DFT results

We ran DFT (PBEsol) on NiAl₇ [C2/m] and found that its mean atomic volume is 15.0 Å3/atom.
When BN [P63/mmc] (started as NiAs type) is calculated with rev-vdW-DF2, the mean atomic volume is 5.4 Å3/atom. In experiments on BN (F-43m), the volume is 5.91 Å³/atom (diffraction).
When LiMgBi [R3̄m] is calculated with AM05, the me* is 0.06 m₀.
We ran r2SCAN meta-GGA on half-Heusler MgCuSn and found that its calculated band-gap energy is 0.00 eV.
We ran LDA (VWN) on ordered TaWS₃.₅Se₀.₅ [P3m1] and found that its density of states within about 0.4 eV of the Fermi energy is 0.441 states/eV per atom.
We ran rVV10 on Hf₃TaS₆Se₂ [C2/m] and found that its mean atomic volume is 22.7 Å3/atom.
We ran DFT-LDA on stannic sulfide (SnS₂) [Fd3̄m] (remark: doubtful: it includes the strain energy of another functional's geometry) and found that its heat of formation is -0.50 eV per atom. In the lab, SnS2 (hexagonal, P-3m1) shows a formation enthalpy of -153.6 kJ/mol (298.15 K).
We ran PET-OMat-S (machine-learned potential) on La₂ZnCu₃ [Pmm2] and found that its lowest optical phonon frequency at Γ (imaginary shown as negative) is 61.73 1/cm.
We ran DFT (PBEsol) on Ca₂MgN₂ [C2/m] (at the lattice parameters of Ca₂MnN₂) and found that its lowest optical phonon frequency at Γ (imaginary shown as negative) is 148.9 1/cm.
We ran PET-OMat-S (machine-learned potential) on ordered NdNiGe₀.₅Si₀.₅ [P6̄m2] and found that its lowest optical phonon frequency at Γ (imaginary shown as negative) is 79.56 1/cm.
We ran evGW@r2SCAN on zinc metasilicate (ZnSiO₃) [Ibam] and found that its calculated minimum direct band gap is 7.496 eV.
We ran r2SCAN meta-GGA on MgLaZnIn₂ [I4̄m2] and found that its lattice parameter along the a axis is 4.529 Å, its lattice constant c is 12.06 Å, its mass per unit volume is 6.148 g/cm³ and its mean nearest-neighbour (NN) spacing is 2.925 Å.
We ran PET-OMAD-S (machine-learned potential) on TaVNi₆ [Cmmm] (+2% axial strain in the [100] direction) and found that its energy difference ΔE with respect to the unstrained lattice is 3.908 meV per atom and its σ_uniaxial (tensile > 0) is 5.393 GPa.
We ran PET-OMAD-S (machine-learned potential) on SrAuAs [P6₃/mmc] and found that its bulk modulus is 62 GPa.
When W₇Cu [C2/m] (at the lattice parameters of W₇Ag) is calculated with DFT (PBEsol), the intrinsic resistivity at 300 K is 17.5 uOhm cm.
We ran r2SCAN meta-GGA on NbPtGa [F4̄3m] and found that its mean atomic volume is 18.2 Å3/atom.
When YbAg₂Si₂ [Fmmm] is calculated with DFT (PBEsol), the mean atomic volume is 18.0 Å3/atom.
When rock-salt tin(II) selenide [Fm3̄m] is calculated with DFT (PBEsol) (remark: without LO-TO splitting), the highest optical phonon frequency at Γ is 36 1/cm.
When ordered Hg₀.₂Zn₀.₈S₀.₈Te₀.₂ [R3m] is calculated with r2SCAN meta-GGA, the mean atomic volume is 22.5 Å3/atom.
When bromellite (beryllium monoxide) (-2.25% axial strain in the [0001] direction) is calculated with r2SCAN meta-GGA, the lowest optical phonon frequency at Γ (imaginary shown as negative) is 345.6 1/cm, the orientation-averaged phonon thermal conductivity at room temperature is 374.9 W/(m·K), the lattice contribution to the thermal conductivity normal to the c axis at room temperature is 368.7 W/(m·K), the lattice thermal conductivity in the c direction at room temperature is 387.3 W/(m·K) and the directionally averaged lattice thermal conductivity at room temperature without isotope scattering is 383.3 W/(m·K). Experimentally, unstrained BeO (P63mc) has a thermal conductivity of 2.1 W/(cm K) (ceramic, 98% BeO) and a thermal conductivity of 240 W/(m K) (substrate ceramic). Experimentally, unstrained BeO (bromellite, P63mc) has a thermal conductivity of 370 W/(m K) (in the basal plane).
When molybdenum mononitride (MoN) [P6₃/mmc] is calculated with AM05, the mean atomic volume is 9.8 Å3/atom. When MoN (P63mc) is measured, the volume is 10.01 Å³/atom (diffraction).
When ordered GeS₁.₅Se₀.₅ [Cm] is calculated with r2SCAN+D3(BJ), the calculated band-gap energy is 1.92 eV.
We ran DFT-LDA on Mo₂Ru₄AgAl [R3̄m] (-3.6% axial strain in the [0001] direction) and found that its density of states within about 0.2 eV of the Fermi energy is 0.344 states/eV per atom, its energy difference ΔE with respect to the unstrained lattice is 20.15 meV per atom and its σ_uniaxial (tensile > 0) is -13.09 GPa.
We ran DFT (PBEsol) on AcLaTl₂SeS₃ [Pm] (remark: doubtful) and found that its me* is 0.95 m₀.